Simulation summary

DFT-HSE06 predicts that GaAlO3 (Pna21, No. 33) has a calculated band gap of 5.27 eV. In the lab, GaAlO3 (alloy, R-3c) shows a band gap of 6.45 eV (film, XPS energy-loss onset).

isotropic Eliashberg theory in r2SCAN gives CoNiGe4 (P4/mmm, No. 123) (spin-orbit: if heavy) an isotropic Migdal–Eliashberg critical temperature of 0.0 K.

DFT-r2SCAN gives Sr2Sn (Pnma, No. 62) a modulus of rigidity (G) of 16 GPa and an E-modulus of 40 GPa.

DFT-PBEsol predicts that YTh3C4 (Cmmm) has an E_f of -0.23 eV atom⁻¹.

DFT-PBEsol predicts that ScMo2C2H (Immm) has a net magnetization of 0.00 Bohr magnetons per atom.

G0W0 from r2SCAN (with r2SCAN's spin-orbit coupling added) gives ZnAlON (R3m) a calculated spin-orbit-corrected G0W0 minimum direct gap of 4.34 eV and a lowest direct bandgap relative to the fundamental bandgap (one-shot GW with spin-orbit interaction) of 0.00 eV.

DFT-r2SCAN predicts that MoSi2 (P6222) (temperature: 300) has a four-phonon (4ph) share of scattering among the phonons responsible for heat transport at 300 K from the Peierls–Boltzmann equation in r2SCAN of 3.3 % and a phonon mean free path at 50% cumulative lattice thermal conductivity at 300 K (BTE, r2SCAN) of 46.4 nm.

DFT-r2SCAN predicts that Mo2C8O2NCl2F2 (Amm2, No. 38) has a smallest principal plasma frequency ħω_p of 0.09 eV, an Ep,mid/Ep,max of the three principal plasma energies of 0.43, a fraction of incident solar radiation absorbed by a flat surface of 62 %, a luminous transmittance in daylight (10 nm film) of 92 %, a plasmonic quality factor −ε1/ε2 at 633 nm of 0.49 and a reflectance at 633 nm of 43 %.

r2SCAN+rVV10 gives La2BiTe3 (Pccm, No. 49) a net magnetization of 0.00 Bohr magnetons per atom.

strained cells' stresses (r2SCAN) gives beta-boron oxide (Cmc21, No. 36) (temperature: 300, bands: hse06, carriers: electrons, doping: 19) a P-wave modulus M as provided to AMSET of 402 GPa.

DFT-r2SCAN gives CoNi2Ga2Ge (Amm2) a density of 7.83 g/cm^3, an energy relative to competing phases of 11 meV per atom, a cohesive energy (E_coh) of 4.23 eV atom⁻¹ and a density of states at the Fermi level of 0.31 per eV per atom.

r2SCAN+U predicts that TlCuO (C2/c, No. 15) has a calculated direct band gap of 1.53 eV and a calculated E_gap with SO coupling of 1.23 eV.

Meep, on PBEsol gives HfIr6InB (F-43m, No. 216) (gap: HSE06) a mask-induced best-focus difference between two pitches of 6.3 nm and a contrast for dense lines and spaces on the mask of 95.3 %.

DFT-r2SCAN gives Ho3Tm (P-6m2, No. 187) an atomic volume of 31.1 Å3/atom.

r2SCAN+rVV10 gives Cu2CdPtO4 (C2/m, No. 12) an atomic volume of 13.2 Å3/atom.

DD-r2SCANH with spin-orbit coupling gives ordered Mg0.5Zn0.5O (P-4m2, No. 115) a DD-r²SCANH direct–fundamental gap difference Eg,dir − Eg of 0.00 eV.

r2SCAN+rVV10 predicts that MgSb2 (Pna21, No. 33) has a density of 4.16 g/cm^3 and a cohesive energy (E_coh) of 2.65 eV atom⁻¹.

DFT-r2SCAN gives ordered Ta0.25Nb0.75C (Cmmm, No. 65) a density of 9.39 g/cm^3, an energy relative to competing phases of 13 meV per atom, a cohesive energy (E_coh) of 7.87 eV atom⁻¹ and a density of states at the Fermi level of 0.33 per eV per atom.

r2SCAN+rVV10 predicts that Bi3AsTe3 (P21/m, No. 11) has a density of 7.70 g/cm^3, an energy relative to competing phases of 73 meV per atom and a cohesive energy (E_coh) of 2.73 eV atom⁻¹.

r2SCAN+rVV10 gives KGaTe2 (C2/c, No. 15) a calculated direct band gap of 1.65 eV.

DFT-r2SCAN gives the (010) surface of MnNi2Ge3 (Pnma) a surface energy γ of 1.52 J m-2.

DFT-r2SCAN predicts that RbTeO3 (Fm-3m, No. 225) has an E_f of -1.27 eV atom⁻¹.

DFT-r2SCAN gives Fe3Co2NiSi2 (R3m, No. 160) an atomic volume of 11.1 Å3/atom.

DFT-r2SCAN predicts that SrCaZr2O6 (Pmc21, No. 26) has an αV/3 at 300 K (r2SCAN, full QHA) of 9.0 ppm/K, a r²SCAN fraction of the positive part of CTE(300 K) compensated by modes with γi < 0 of 0.00 %, a lowest linear thermal expansion coefficient in any direction at 300 K (r2SCAN) of 1.7 ppm/K, a maximum coefficient of linear thermal expansion in any direction at 300 K (r2SCAN) of 12.3 ppm/K, a spread of the three axial thermal expansion coefficients at 300 K (r2SCAN) of 10.6 ppm/K and a lowest axial thermal expansion coefficient α_min at 300 K from r²SCAN of 1.7 ppm/K.